Simulation summary

beta-Ge₃N₄ (P6₃/m) (under 5 GPa) was studied in r²SCAN, where its lowest optical phonon at the zone centre (negative if imaginary) equals 112.8 cm⁻¹, its mean electronic relative permittivity equals 4.689, its long-wavelength refractive index (mean over directions) equals 2.166 and its birefringence (extraordinary less ordinary index) equals 0.033. Measurements on Ge3N4 (Fd-3m) at ambient pressure find a refractive index of 2.4 (Brillouin scattering combined with laser ultrasonics).
NWZr (Imma) (cell parameters taken from TiWN) was studied in GGA-PBEsol, where its density of states within about 0.2 eV of the Fermi level equals 0.373 states/eV per atom, its Drude plasma energy (mean over directions) equals 4.824 eV and its resistivity times mean free path, ρλ (mean over directions) equals 12.10 10⁻¹⁶ Ω m².
Within r²SCAN, Ag₂GeIn₂O₆ (C2/m) is found to have a volume of 15 Å³/atom.
KNaSbH (P3m1) was studied in HISS (remark: without LO-TO splitting), where its highest zone-center phonon equals 1767 cm-1.
Within HISS, ZrHfSe4 (C2/m) is found to have a calculated band gap of 1.4 eV.
Within PET-OMAD-S (machine-learned potential), LaO₈V₂Y (I4̄m2) is found to have a bulk modulus of 114 GPa.
Br₂ClInSr (P2₁/m) ((001)-plane biaxial strain: -2.4%) was studied in GGA-PBEsol, where its lowest optical phonon at the zone centre (negative if imaginary) equals 25.05 cm⁻¹, its mean electronic relative permittivity equals 4.190 and its long-wavelength refractive index (mean over directions) equals 2.047.
Ta₄W₅ (C2/m) (cell parameters taken from W₅Mo₄) was studied in GGA-PBEsol (remark: without LO-TO splitting), where its highest zone-center phonon equals 229 cm-1.
Within HSE, AlGaSSe₂ (Cc) (under biaxial strain of -4.5% in the (001) plane, other dimensions fixed) is found to have a mean distance to the nearest neighbour of 2.266 Å, a shortest distance from Al to its first shell of neighbours of 2.173 Å and a longest distance from Al to its first shell of neighbours of 2.417 Å.
Within SevenNet-l3i5 (machine-learned potential), Pb2Sn2HgTe5 (Cm) is found to have a formation energy of -0.3 eV/atom.
InPt₂SrZn (I4̄m2) was studied in PET-OMAD-S (machine-learned potential), where its shear modulus (Hill average) equals 24.86 GPa, its Young's modulus (Hill average) equals 68.52 GPa, its elastic constant C11 equals 113.6 GPa, its elastic constant C12 equals 68.42 GPa, its elastic constant C13 equals 87.45 GPa and its elastic constant C33 equals 153.8 GPa.
Within GGA-PBEsol, Cu₂O₆SiSn (Pmm2) (remark: not the ground state; doubtful: it relaxed to a cell whose proportions differ from the given one's by over 8%; without LO-TO splitting) is found to have a highest zone-center phonon of 891 cm-1.
Within mBEEF, MgPSe3 (R-3) is found to have a calculated band gap of 2.8 eV.
Within r²SCAN, AgAu₂InSn₂ (R3m) is found to have a density of states within about 0.2 eV of the Fermi level of 0.306 states/eV per atom, a Drude plasma energy (mean over directions) of 6.198 eV, a Drude plasma energy (in the basal plane) of 6.269 eV, a Drude plasma energy (along c) of 6.053 eV, a resistivity times mean free path, ρλ (mean over directions) of 14.14 10⁻¹⁶ Ω m² and a resistivity times mean free path, ρλ (in the basal plane) of 13.67 10⁻¹⁶ Ω m².
Within MACE-MPA-0 (machine-learned potential), LuInSi2O7 (C2) (remark: without LO-TO splitting) is found to have a highest zone-center phonon of 1076 cm-1.
Within GGA-PBEsol, CoMnNiPt (Pmmm) ((001)-plane biaxial strain: +0.75%) is found to have a magnetic moment of 1.1 μB/atom.
C₂Ge₃Si₅ (R3m) (under 6 GPa) was studied in r²SCAN+SOC, where its density of states within about 0.2 eV of the Fermi level equals 0.123 states/eV per atom.
Ti4O (Pm-3m) (on the lattice of Zr4O) was studied in r²SCAN, where its density of states within about 0.2 eV of the Fermi level equals 0.860 states/eV per atom.
Within GGA-PBEsol, AuLiPt₄Zn₆ (I4/mmm) is found to have a lowest optical phonon at the zone centre (negative if imaginary) of 61.45 cm⁻¹.
BaPdGeSi2 (I4mm) was studied in HSE, where its density of states within about 0.2 eV of the Fermi level equals 0.309 states/eV per atom.
AgPdY₂ (P4/mmm) was studied in r²SCAN, where its volume equals 23 Å³/atom.
Within HSE, Al₂HfSi (I4/mmm) is found to have a calculated band gap of 0.0 eV.
Within r²SCAN, Cs₃Li₃P₂ (R3̄m) is found to have a calculated smallest direct gap of 2.062 eV.
Within GGA-PBEsol, C₃Ti₂V (P4/mmm) is found to have a volume of 9 Å³/atom.
CuGdOSe (P4/nmm) (uniaxially strained by +2.25% along [100]) was studied in AM05+U, where its magnetic moment equals 1.8 μB/atom.
Within SevenNet-0 (machine-learned potential), CdMgS₃Zn (R3m) (uniaxially strained by +2% along [112̄0]) is found to have a volume of 23 Å³/atom.
Within PET-OMat-S (machine-learned potential), Al₂S₂Te (Cc) is found to have a shear modulus (Hill average) of 19.51 GPa, a Young's modulus (Hill average) of 48.79 GPa, a highest zone-centre vibration of the computed cell of 398.7 cm⁻¹, an energy of mixing from Al2Te3 and Al2S3 in the Cc structure of 47.87 meV/atom, a Poisson's ratio (Hill average) of 0.251 and a longitudinal speed of sound in a polycrystal of 4.251 km/s.
Ag₄Au₃ (Immm) (uniaxially strained by +3.6% along [010]) was studied in GGA-PBEsol, where its density of states within about 0.2 eV of the Fermi level equals 0.246 states/eV per atom, its energy relative to the unstrained cell equals 4.459 meV/atom and its uniaxial stress, positive in tension equals 2.490 GPa.
Within HSE, Al₂Ga₃P₂Sb₃ (R3m) is found to have an electron effective mass of 0.18 m_e.
La₂Mg₂NSb₂ (I4/mmm) was studied in PET-OMAD-S (machine-learned potential), where its bulk modulus equals 64 GPa.
HfInIrPd (F4̄3m) was studied in HSE, where its density of states within about 0.2 eV of the Fermi level equals 0.467 states/eV per atom, its mean Fermi velocity equals 6.065 10⁵ m/s, its shear modulus (Hill average) equals 38.37 GPa, its Young's modulus (Hill average) equals 107.6 GPa, its elastic constant C11 equals 197.5 GPa and its elastic constant C12 equals 177.4 GPa.
LiCaBO3 (P-1) was studied in GGA-PBEsol (remark: without LO-TO splitting), where its highest zone-center phonon equals 1256 cm-1.